We ran PBE+D3(BJ) on SnTeO$_{4}$ (Cmmm, #65) (under an applied pressure of 10 GPa) and found that its computed band gap is 0.55 eV.
We ran DFT-PBE on LiAgNb$_{2}$O$_{6}$ (R3, #146) (under biaxial strain of +2.4% in the (0001) plane) and found that its computed band gap is 2.50 eV.
We ran DFT-HSE06 on HgGeSe$_{2}$ (Pmn2$_{1}$, #31) (remark: doubtful) and found that its computed band gap is 1.06 eV.
We ran GW (G0W0 from PBE) on InAlP2 (P-4m2) (+0.5% uniaxial strain along [110]) and found that its computed band gap is 2.24 eV. Measurements on Al0.5In0.5P (alloy, F-43m) find a smallest direct gap of 2.69 eV (film, 5 K).
We ran HSE06@PBE on ZB InP (under biaxial strain of +2% in the (001) plane, other dimensions fixed) and found that its computed band gap is 0.74 eV. Measurements on unstrained InP (zincblende, F-43m) find a band gap of 1.34 eV (300 K, direct).
When ordered SnS$_{1.5}$Se$_{0.5}$ (P3m1, #156) is calculated with PBEsol+D3(BJ), the computed band gap is 0.50 eV.
When Ga5Al5C6As2 (P3m1) (+1% biaxial strain in the (0001) plane) is calculated with DFT-PBEsol, the computed band gap is 0.00 eV.
When NaNbS$_{2}$ (P6$_{3}$/mmc, #194) is calculated with HSE06@PBE, the computed band gap is 1.02 eV.
When ordered Sn$_{0.625}$Ge$_{0.375}$ (Cm, #8) (uniaxial strain ε = +2% along [010]) is calculated with DFT-r2SCAN, the computed band gap is 0.00 eV.
We ran r²SCANh on MgCo$_{2}$O$_{4}$ (Pmmn, #59) (under biaxial strain of -3.6% in the (100) plane) and found that its computed band gap is 2.80 eV.
We ran PBE0 on α-Li$_{3}$N (under biaxial strain of -1.5% in the (10$\bar{1}$0) plane) and found that its computed band gap is 2.83 eV. In experiments on unstrained Li3N (P6/mmm), the band gap is 2.2 eV (300 K).
We ran DFT-PBEsol on Pb$_{3}$HfZr$_{2}$O$_{9}$ (P3m1, #156) (under biaxial strain of -1.5% in the (0001) plane) and found that its computed band gap is 2.98 eV.
When HfZr3O8 (P-4m2) (+1.6% biaxial strain in the (001) plane) is calculated with GW (G0W0 from PBE), the computed band gap is 5.31 eV.
We ran HSE06@PBE on Cs$_{2}$Ge$_{2}$Cl$_{5}$Br (Cmmm, #65) and found that its computed band gap is 1.12 eV.
We ran DFT-HSE06 on SnPtS$_{4}$ (P$\bar{3}$m1, #164) and found that its computed band gap is 1.24 eV.
When TiHf$_{2}$O$_{6}$ (C222, #21) (under +1.2% shear between [100] and [010]) is calculated with HSEsol, the computed band gap is 5.98 eV.
When Co3PdB2 (Fmm2) (-3% uniaxial strain along [001]) is calculated with DFT-PBEsol, the computed band gap is 0.00 eV.
We ran DFT-PBE on LiC (Immm, #71) (under biaxial strain of +1% in the (010) plane) and found that its computed band gap is 3.34 eV.
When gamma-ZrH (P4$_{2}$/mmc, #131) is calculated with rev-vdW-DF2, the computed band gap is 0.00 eV.
We ran HSE06@PBE on Bi$_{2}$Te$_{2}$S (R3m, #160) and found that its computed band gap is 0.97 eV. In the lab, Bi2Te2S (R-3m) shows a band gap of 0.22 eV (polycrystal, from the Seebeck coefficient against temperature).
We ran revPBE on beta-LiGaO$_{2}$ and found that its computed band gap is 3.75 eV. Measurements on it find an optical gap of 5.6 eV (at an unstated temperature, on a sample made by ion exchange).
When SnZnSSe (P$\bar{6}$m2, #187) is calculated with HSE06@PBE, the computed band gap is 1.88 eV.
We ran optB88-vdW on SnBiSbS4 (I-4m2) and found that its computed band gap is 0.00 eV.
When ThAu$_{2}$Al$_{2}$ (P4/nmm, #129) (under biaxial strain of +1.5% in the (110) plane) is calculated with optB86b-vdW, the computed band gap is 0.00 eV.
When ordered WS$_{1.5}$Te$_{0.5}$ (P$\bar{3}$m1, #164) is calculated with HSE06@PBE, the computed band gap is 0.69 eV.
We ran DFT-HSE06 on rutile (TiO$_{2}$) (under biaxial strain of -1% in the (001) plane) and found that its computed band gap is 3.33 eV. As measured, unstrained TiO2 (rutile, P42/mnm) has a band gap of 3.02 eV.
We ran DFT (LDA) on Ga4Al3N7 (R3m) and found that its computed band gap is 2.53 eV.
When ZrPtS$_{4}$ (P2/m, #10) (uniaxial strain ε = +1.5% along [010]) is calculated with DFT (LDA), the computed band gap is 0.42 eV.
We ran PBE0@PBE on In$_{3}$Ga$_{2}$Al$_{3}$P$_{8}$ (Cm, #8) (under biaxial strain of +1.5% in the (001) plane) and found that its computed band gap is 2.76 eV.
We ran HSE06@PBE on anhydrite (CaSO4) (Cmcm) and found that its computed band gap is 8.11 eV.
We ran DFT-PBE on Zn4S3O (P3m1) (+1% biaxial strain in the (0001) plane) and found that its computed band gap is 0.94 eV.
When a freestanding sheet of MoS$_{3}$ (ε$_{xx}$ = +1.5%, other strain components zero, x ∥ shortest lattice vector) is calculated with DFT-PBE (remark: doubtful: the cells may differ in a second way, such as a distortion that only some of them made, so their differences needn't come from the stated change), the computed band gap is 1.09 eV.